Computed values

* ordered Al₀.₅InGa₀.₅O₃ (space group R3): MACE-MPA-0+D3(BJ) (machine-learned potential) atomic volume 10.8 Å³ per atom
* In2S2Te (space group C2): PBE atomic volume 26.2 Å³ per atom
* Ba1 O6 Sn1 Sr1 Ti1 (space group Pmmm): rigid-ion Morse (force field) atomic volume 13.1 Å³ per atom
* Ge1 Si3 Ta1 W1 (space group Amm2): PBEsol atomic volume 14.3 Å³ per atom
* Hf2 N5 Ti1 W1 Zr1 (space group Imm2): PET-OMat-S (machine-learned potential) atomic volume 11.1 Å³ per atom
* PbSnSb2 (space group R3m): PET-MAD-S 1.6 (machine-learned potential) atomic volume 31.8 Å³ per atom
* ordered Cd₀.₅Zn₀.₅Se (space group Cm): PBEsol atomic volume 25.1 Å³ per atom
* S3 Se3 Sn2 V1 (space group Cm): PBE+D3(BJ) atomic volume 22.4 Å³ per atom
* cubic CaTiO₃ (space group Pm3̄m): SevenNet-0 (machine-learned potential) atomic volume 11.8 Å³ per atom; vs expt.: CaTiO3 (Pnma): volume 11.17 Å³/atom (298 K, diffraction)
* ordered Ta₀.₂₅Nb₀.₇₅As₀.₂₅P₀.₇₅ (space group Cm): PBE atomic volume 16.4 Å³ per atom
* Mo1 Si8 Ti1 W2 (space group P1̄): MACE-MPA-0 (machine-learned potential) atomic volume 13.5 Å³ per atom
* Hg2SO4 (space group P2/c): r²SCAN+D3(BJ) atomic volume 16.6 Å³ per atom; vs expt.: volume 16.59 Å³/atom (295 K, diffraction)
* Cl1 F6 I1 (space group Cm): PET-MAD-S 1.6+D3(BJ) (machine-learned potential) atomic volume 15.6 Å³ per atom
* As2 Co1 Ni1 (space group Pnnm): PBE atomic volume 14.1 Å³ per atom
* Sb2 Sn1 Zn1 (space group R3m): LDA atomic volume 30.8 Å³ per atom
* ordered InP₀.₅As₀.₂₅Sb₀.₂₅ (space group Pmm2): r²SCAN+D3(BJ)-ATM atomic volume 28.3 Å³ per atom
* Ge1 N4 Si2 (space group Cc): GFN1-xTB (tight binding) atomic volume 10.9 Å³ per atom
* C1 N2 Nb2 V1 (space group I4/mmm): PBE+rVV10L atomic volume 10.4 Å³ per atom
* fluorite-type MgF₂: PET-OMAD-S (machine-learned potential) atomic volume 10.0 Å³ per atom; vs expt.: MgF2 (P42/mnm): volume 10.73 Å³/atom (diffraction)
* Al5 As4 Ga1 Sb2 (space group P3m1): PBEsol (remark: doubtful) atomic volume 24.9 Å³ per atom
* La1 O8 Sc1 Ta2 (space group I4̄): rSCAN atomic volume 12.4 Å³ per atom
* ScInO3 (space group R32): TPSS atomic volume 12.5 Å³ per atom
* ScIn2AlN4 (space group P2/m): MACE-MPA-0 (machine-learned potential) atomic volume 11.5 Å³ per atom
* Ce1 Cu2 Ge2 (space group I4/mmm): MACE-MPA-0 (machine-learned potential) atomic volume 17.7 Å³ per atom
* Cu3AgBr4 (space group P-43m): PBEsol atomic volume 23.4 Å³ per atom
* ordered In₀.₂₅Ga₀.₇₅Te (space group I4̄2m): PBEsol atomic volume 27.4 Å³ per atom
* ordered In₀.₅Al₁.₅O₃ (space group Cm): MACE-MPA-0 (machine-learned potential) atomic volume 10.9 Å³ per atom
* ordered Ga₀.₅Al₀.₅P (space group R3m): PET-OMAD-S (machine-learned potential) atomic volume 20.3 Å³ per atom
* BaCaZrTiO6 (space group F-43m): rigid-ion Morse (force field) atomic volume 13.2 Å³ per atom
* Al6SbAs4P (space group Cm): r2SCAN atomic volume 23.5 Å³ per atom
* Al1 Ga5 N6 (space group Cm): PBE atomic volume 11.7 Å³ per atom
* Ag1 Al4 Cu1 (space group Cmme): PBE atomic volume 16.4 Å³ per atom